PET-OMat-S (machine-learned potential) run on NiSi4Zr (R-3m, #166) (remark: without LO-TO splitting) finished: ω_max(Γ) = 396 cm^-1
PBE+D3(BJ) run on Mg3O4Sn (Cmmm, #65) (remark: without LO-TO splitting) finished: ω_max(Γ) = 550 cm^-1
PET-OMat-S (machine-learned potential) run on 2H-Ag (remark: without LO-TO splitting) finished: ω_max(Γ) = 158 cm^-1
r2SCAN run on W3Re (Immm), +1.5% uniaxial strain along [001] (remark: without LO-TO splitting) finished: ω_max(Γ) = 201 cm^-1
GFN1-xTB (tight binding) run on rock-salt TiN (Fm-3m), +3% biaxial strain in the (110) plane, other dimensions held (remark: without LO-TO splitting) finished: ω_max(Γ) = 248 cm^-1
PBE+D3(BJ) run on CuSe (P4/nmm) (remark: without LO-TO splitting) finished: ω_max(Γ) = 239 cm^-1 [expt.: CuSe (hexagonal CuSe, P63/mmc): highest zone-centre phonon = 262 cm⁻¹ (powder, micro-Raman spectroscopy)]
MACE-MPA-0 (machine-learned potential) run on HfTiN2 (C2/m) (remark: without LO-TO splitting) finished: ω_max(Γ) = 588 cm^-1
PBE run on CsF6KPd (F-43m, #216) (remark: doubtful; without LO-TO splitting) finished: ω_max(Γ) = 561 cm^-1
LDA run on PbF2 (Fm-3m) (remark: without LO-TO splitting) finished: ω_max(Γ) = 260 cm^-1 [expt.: highest zone-centre phonon = 257 cm⁻¹ (300 K, Raman scattering)]
MACE-MPA-0 (machine-learned potential) run on BLiS2 (R3m, #160), on the lattice of LiBSe2 (remark: without LO-TO splitting) finished: ω_max(Γ) = 815 cm^-1
PET-OMat-S (machine-learned potential) run on Zn2SnS3 (P-3m1) (remark: without LO-TO splitting) finished: ω_max(Γ) = 258 cm^-1
PBE+D3(BJ) run on In2CS (P3m1) (remark: without LO-TO splitting) finished: ω_max(Γ) = 522 cm^-1
LDA run on ZnTe (P6422), +2.25% biaxial strain in the (0001) plane, other dimensions held (remark: without LO-TO splitting) finished: ω_max(Γ) = 190 cm^-1 [expt.: unstrained ZnTe (zinc blende, F-43m): highest zone-centre phonon = 177 cm⁻¹ (single crystal, 300 K, off-resonance Raman)]
r2SCAN run on zinc blende CdTe, +1.5% biaxial strain in the (001) plane, other dimensions held (remark: without LO-TO splitting) finished: ω_max(Γ) = 130 cm^-1 [expt.: unstrained CdTe (F-43m): highest zone-centre phonon = 141 cm⁻¹ (Raman scattering)]
LDA run on Ba2ZnN2 (I4/mmm), -1% biaxial strain in the (100) plane (remark: without LO-TO splitting) finished: ω_max(Γ) = 666 cm^-1
SevenNet-l3i5 (machine-learned potential) run on AlLiO6Sn2 (Pmm2, #25) (remark: without LO-TO splitting) finished: ω_max(Γ) = 893 cm^-1
PBE run on GaLu3O6 (R3, #146) (remark: without LO-TO splitting) finished: ω_max(Γ) = 598 cm^-1
MACE-MPA-0 (machine-learned potential) run on N7TaW6 (R-3, #148) (remark: without LO-TO splitting) finished: ω_max(Γ) = 657 cm^-1
PBEsol run on ordered TiSi0.75Ge0.25 (P2/m, #10) (remark: without LO-TO splitting) finished: ω_max(Γ) = 390 cm^-1
PBE run on t-O2Zr (remark: without LO-TO splitting) finished: ω_max(Γ) = 621 cm^-1 [expt.: highest zone-centre phonon = 648 cm⁻¹ (tetragonal, powder, Raman spectroscopy)]
r2SCAN run on GeO6Ti2Zn (R3, #146) (remark: without LO-TO splitting) finished: ω_max(Γ) = 660 cm^-1
PET-MAD-S 1.6+D3(BJ) (machine-learned potential) run on WSTe (P-6m2), -2.4% biaxial strain in the (0001) plane (remark: without LO-TO splitting) finished: ω_max(Γ) = 423 cm^-1
rev-vdW-DF2 run on MgO3Sn (R3m, #160), -1% biaxial strain in the (0001) plane (remark: without LO-TO splitting) finished: ω_max(Γ) = 728 cm^-1
rev-vdW-DF2 run on zinc blende GaSb, -3% uniaxial strain along [111] (remark: without LO-TO splitting) finished: ω_max(Γ) = 217 cm^-1 [expt.: unstrained GaSb (zinc blende, F-43m): highest zone-centre phonon = 225.6 cm⁻¹ (Raman scattering)]
PBEsol run on Al4N3P (P-43m, #215) (remark: without LO-TO splitting) finished: ω_max(Γ) = 580 cm^-1
PET-OMAD-S+D3(BJ) (machine-learned potential) run on beta-InSe, -4.5% biaxial strain in the (0001) plane, other dimensions held (remark: without LO-TO splitting) finished: ω_max(Γ) = 254 cm^-1 [expt.: unstrained InSe (P63/mmc): highest zone-centre phonon = 226.7 cm⁻¹ (single crystal, Raman)]
PBEsol run on GeO, sheet (remark: without LO-TO splitting) finished: ω_max(Γ) = 573 cm^-1
PET-OMat-S (machine-learned potential) run on Al4N5Y (I4/mmm, #139) (remark: without LO-TO splitting) finished: ω_max(Γ) = 806 cm^-1
SevenNet-0 (machine-learned potential) run on Hf2IPSi2 (P4mm, #99) (remark: doubtful: it relaxed to a cell whose proportions differ from the given one's by over 8%; without LO-TO splitting) finished: ω_max(Γ) = 339 cm^-1
PBE run on Cu3Au-type Pt3Sn, at 5 GPa (remark: without LO-TO splitting) finished: ω_max(Γ) = 175 cm^-1
PET-OMat-S (machine-learned potential) run on AuIn3 (Fm-3m, #225) (remark: without LO-TO splitting) finished: ω_max(Γ) = 76 cm^-1
SevenNet-l3i5 (machine-learned potential) run on MnFePt3Ni3 (P4mm) (remark: without LO-TO splitting) finished: ω_max(Γ) = 321 cm^-1